DFT results

Task: estimate the GFN1-xTB (tight binding) result for Si₂CGe [P3m1].
Answer: volume 16.6 Å³/atom

Q: What does r2SCAN give for Ca₇La [P-6m2] (-2% (0001) biaxial strain)?
A: The volume is 41.1 Å³/atom.

Q: What does PBEsol give for TaVC [P3m1]?
A: The volume is 12.2 Å³/atom.

Q: What does PET-MAD-S 1.6 (machine-learned potential) give for KCu2TaSe4 [Ama2] (-2% biaxial strain in the (010) plane)?
A: The volume is 25.6 Å³/atom.
Experimentally, unstrained KCu2TaSe4 (Ama2) has a volume of 25.52 Å³/atom (diffraction).

Q: What does PBE give for ScSn₂NbO₆ [Amm2]?
A: The volume is 14.4 Å³/atom.

Task: estimate the MACE-MPA-0+D3(BJ) (machine-learned potential) result for LaYSc2O6 [P-3m1].
Answer: volume 14.3 Å³/atom

Q: What does PBEsol give for Ag₆ZnSn [Pmm2] (-2.4% (100) biaxial strain)?
A: The volume is 16.6 Å³/atom.

Task: estimate the PBE result for Pb2ZrTiO6 [Pmm2] (started as Pmm2).
Answer: volume 14.3 Å³/atom

Q: What does rVV10 give for B₂NP [P-6m2]?
A: The volume is 12.7 Å³/atom.

Task: estimate the PBEsol result for TiIn [P4/mmm].
Answer: volume 18.4 Å³/atom

Task: estimate the LDA result for CdCl2-type NiCl2 [R-3m].
Answer: volume 17.9 Å³/atom
When NiCl2 (R-3m) is measured, the volume is 20.31 Å³/atom (diffraction).

Task: estimate the r2SCAN result for hcp Os (at p = 2.5 GPa).
Answer: volume 14.0 Å³/atom
Experiment gives Os (P63/mmc) at ambient pressure a volume of 13.99 Å³/atom (diffraction).

Q: What does PET-OMAD-S (machine-learned potential) give for Li₄NiPdAs₄ [C2/m] (-1% (001) biaxial strain)?
A: The volume is 16.9 Å³/atom.

Task: estimate the PBEsol result for Pb2NbTiO6 [P4/mmm] (+3.6% biaxial strain in the (110) plane).
Answer: volume 13.2 Å³/atom

Task: estimate the AM05 result for Ag₉InGeBi [P3m1].
Answer: volume 18.4 Å³/atom

Task: estimate the PBE+D3(BJ) result for BiTeCl [P6₃mc].
Answer: volume 32.4 Å³/atom